| compound | space group | method | mean atomic volume [Å³ per atom] | observed |
|---|---|---|---|---|
| carbon dioxide | P6222, no. 180 | PBE+D3(BJ) | 8.2 | CO2 (Pa-3): volume 14.82 Å³/atom (150 K, diffraction) |
| InGaAlN3 | I4mm, no. 107 | r2SCAN meta-GGA | 10.9 | - |